First-principles data

| Crystal | Space group | Case | experiment | Method | V/N [Å³ per atom] |
|---|---|---|---|---|---|
| orthorhombic iron(II) phosphite | Pnma | - | - | hybrid DFT (HSE06) | 10.0 |
| RhTe | P63/mmc | - | volume 19.51 Å³/atom (diffraction) | DFT (r2SCAN) | 20.0 |
| monoclinic strontium metavanadate | C2/m | - | SrV2O6 (Pnma): volume 12.49 Å³/atom (diffraction) | DFT (r2SCAN) | 14.4 |
| tetragonal YRh₂B₂C | I4/mmm | NM calculation | - | DFT (r2SCAN) | 12.2 |
| rhombohedral copper indium gallium oxide CuInGaO₄ | R3m | - | - | DFT (r2SCAN) | 11.5 |
| orthorhombic BeSiO₃ | Ama2 | - | - | r2SCAN0 | 12.0 |
| KNaCoO3 | Cc | - | - | r2SCAN+rVV10 | 15.7 |
| Cs3CuO3 | C2/m | - | - | DFT (r2SCAN) | 24.8 |
| orthorhombic sodium aluminum phosphide Na₃AlP₂ | Ibam | - | volume 22.63 Å³/atom (diffraction) | vdW-DF3-opt2 | 22.2 |
| cubic TiCoBe₂ intermetallic | F4̄3m | NM calculation | - | DFT (r2SCAN) | 10.5 |
| cubic RuSn intermetallic | P2₁3 | - | - | DFT (r2SCAN) | 17.1 |
| hexagonal Mn₃Fe₃Si₂P | P6̄2m | - | - | DFT-PBE | 11.8 |
| SrB2O2F4 | P21/c | - | - | DFT-PBE | 13.0 |
| orthorhombic cobalt fluoride Co₃F₈ | Cmmm | - | - | r2SCAN+U | 12.1 |
| rhombohedral thallium cobalt chloride Tl₃CoCl₆ | R3̄ | - | - | r2SCAN+U | 27.4 |
| cubic cesium thallium fluoride CsTlF₃ | Fm3̄m | - | - | DFT (r2SCAN) | 21.9 |
| tetragonal Mg₄CdSeS₄ | I4̄ | - | - | DFT (r2SCAN) | 23.9 |
| rhombohedral CaAlGeH | R3̄m | - | - | r2SCAN+rVV10 | 18.6 |
| monoclinic calcium iron zirconium oxide Ca₂FeZrO₆ | P2₁/c | - | - | r2SCAN+U | 11.9 |
| orthorhombic lanthanum nickel oxide La₄Ni₃O₉ | Immm | - | - | r2SCAN+U | 13.0 |
| BeCo2O4 | Fd-3m | - | - | DFT (r2SCAN) | 8.1 |
| Ba2MnSi2O7 | P-421m | - | - | DFT (r2SCAN) | 15.6 |
| Rb3RhO3 | Cmcm | - | - | DFT (r2SCAN) | 22.1 |
| orthorhombic potassium cobalt telluride KCo₂Te₂ | Cmmm | - | - | r2SCAN+rVV10 | 24.6 |
| CsAs3O4Cl2 | P1 | - | - | r2SCANh | 24.8 |
| half-Heusler LiCdP | - | - | - | r2SCAN+rVV10 | 18.6 |
| monoclinic Ba₂SrTeO₆ | C2/m | - | - | HSEsol | 15.4 |
| monoclinic lithium silver aluminum sulfide LiAgAl₂S₄ | Pc | - | - | DFT-PBE | 21.0 |
| Ti3FeB5 | P-3m1 | - | - | DFT (r2SCAN) | 9.6 |
| tetragonal palladium platinum iodide PdPtI₈ | I4₁ | - | - | r2SCAN+rVV10 | 35.5 |
| rhombohedral Ti₂Nb₂Sn intermetallic | R3̄m | - | - | DFT (r2SCAN) | 18.2 |
| hexagonal yttrium platinum arsenide YPtAs | P6₃/mmc | - | - | DFT (r2SCAN) | 20.2 |